Task: estimate the PBEsol result for YRuRhSn (F-43m, no. 216).
Answer: atomic volume 17.4 Å³/atom

Q: What does PBEsol give for Ag3Al (C2/c, no. 15)?
A: The atomic volume is 16.3 Å³/atom.

Task: estimate the r²SCAN+D3(BJ) result for AgNCS (P2_1/m, no. 11).
Answer: atomic volume 18.2 Å³/atom
Experiment gives AgNCS (C2/c) a volume of 18.00 Å³/atom (293 K, diffraction).

Task: estimate the PBEsol result for Sn2GeSi2 (C2/m).
Answer: atomic volume 25.8 Å³/atom

Task: estimate the r2SCAN result for RhNiSi4 (C2/m, no. 12).
Answer: atomic volume 14.0 Å³/atom

Task: estimate the HSE06 result for FrAuSe (Cmcm, no. 63).
Answer: atomic volume 39.9 Å³/atom

Q: What does PBEsol give for CdAl4As2P2S (Pm, no. 6)?
A: The atomic volume is 22.1 Å³/atom.

Task: estimate the r2SCAN result for NiCu6Ru2 (Immm).
Answer: atomic volume 12.0 Å³/atom